Computed values

[r2SCAN meta-GGA] KSb2 in C2/m: volume = 38.9 Å³ per atom
[MACE-MPA-0 (machine-learned potential)] Sr2HfTiO6 in I4/m: volume = 13.1 Å³ per atom
[GGA-PBEsol] cesium cadmium lead bromide (Cs₄CdPb₃Br₁₂) in Im-3m, No. 229: volume = 38.5 Å³ per atom
[GGA-PBE] Ga₄P₃As in Cm, No. 8: volume = 21.7 Å³ per atom
[GFN1-xTB (tight binding)] Al₃AsP₂ in Cmc2₁, No. 36: volume = 21.4 Å³ per atom
[PBE+D3(BJ)] InGa3PAs3 in Pm: volume = 23.7 Å³ per atom
[GGA-PBE] Ag₄GeCS₆ in Cm, No. 8: volume = 24.3 Å³ per atom
[PET-MAD-S 1.6 (machine-learned potential)] cadmium mercury sulfide (CdHgS₂) in Pmn2₁, No. 31: volume = 25.8 Å³ per atom
[GGA-PBEsol] Hg in P6₃/mmc, No. 194: volume = 23.9 Å³ per atom [expt.: Hg (P21/c): volume 45.13 Å³/atom (diffraction)]
[MACE-MPA-0 (machine-learned potential)] In₂Si₂O₇ in C2/m, No. 12: volume = 12.4 Å³ per atom [expt.: volume 11.89 Å³/atom (300 K, diffraction)]
[GGA-PBEsol] Ga₃As₂Sb in Imm2, No. 44: volume = 24.5 Å³ per atom
[MACE-MPA-0 (machine-learned potential)] gadolinium scandium indium oxide (GdSc₂InO₆) in P-3m1, No. 164: volume = 12.4 Å³ per atom